- BGGS (BaGa2GeS6) (space group P1, triclinic): DFT (r2SCAN) magnetization M 0.00 μB per atom
- Be2PN3 (space group Cmc21, orthorhombic): derived from the RPA on formation and cohesion (on PBEsol's orbitals) RPA-calculated energy of formation per atom of nitrogen -2.09 eV
- LiNiP (space group P4/nmm): DFT (r2SCAN) magnetization M 0.00 μB per atom
- Sr2CuCoO4 (space group P42/mcm): DFT (r2SCAN) magnetization M 0.00 μB per atom
- Hf6Ni8Ir8Si7 (space group Fm-3m, cubic): DFT (r2SCAN) calculated band gap 0.00 eV
- thallium manganese chloride (TlMnCl3) (space group Pnma, orthorhombic): r2SCAN+U V/N 25.3 Å³ per atom
- Ca2ThO4 (space group Pbam): r2SCAN+rVV10 density 5.97 g/cm3, decomposition energy ΔE_d (compound minus competing phases) 134 meV per atom, atomization energy per atom 6.73 eV per atom
- ZnPS3 (space group C2/m): r2SCAN+D4 density 3.22 g/cm3, decomposition energy ΔE_d (compound minus competing phases) 0 meV per atom; vs measured: density = 3.24 g/cm³ (monoclinic, calculated from X-ray cell)
- Li2ZrS3 (space group C2/m, monoclinic): hybrid DFT (HSE06) calculated minimum vertical gap between the valence and conduction bands 2.28 eV
- indium manganite (MnInO3) (space group Cc, monoclinic): r2SCAN+U density 6.34 g/cm3, decomposition energy ΔE_d (compound minus competing phases) 43 meV per atom
- CsRuCl6 (space group R-3m, rhombohedral): r2SCAN+rVV10 magnetization M 0.00 μB per atom
- Cs2AgMnCl6 (space group P4/mmm, tetragonal): r2SCAN+U+rVV10 formation energy from the elements -1.66 eV per atom
- KCl2 (space group R-3m, rhombohedral): DFT (r2SCAN) density 1.73 g/cm3, decomposition energy ΔE_d (compound minus competing phases) 52 meV per atom, atomization energy per atom 2.64 eV per atom
- Al(SO4)F (space group I212121): DFT (r2SCAN) magnetization M 0.00 μB per atom
- Hf3Sn2Se8 (space group R-3m, rhombohedral): r2SCAN+rVV10 E_exf per unit area 16.8 meV Å⁻²
- Na4SiO4 (space group P-1): DFT (PBE) formation energy from the elements -2.07 eV per atom; vs measured: formation enthalpy = -2.42 eV/atom (298 K, Kubaschewski's thermochemical tables)